Ga2Al2N3As [Cm, no. 8], lattice fixed to that of Ga2Al2N3P; GGA-PBEsol; calculated electronic band gap 0.0 eV
CO2 [Pbcn]; HSE; calculated electronic band gap 8.5 eV
copper(I) selenide [Pn-3m, no. 224]; HSE; calculated electronic band gap 2.9 eV; vs measured: Cu2Se (phase not stated): band gap = 1.4 eV (300 K, indirect)
CdZn4Se5 [I4/mmm]; HSE; calculated electronic band gap 0.0 eV; vs measured: Cd0.2Zn0.8Se (alloy, zincblende, F-43m): band gap = 2.37 eV (film, 300 K, spectroscopic ellipsometry)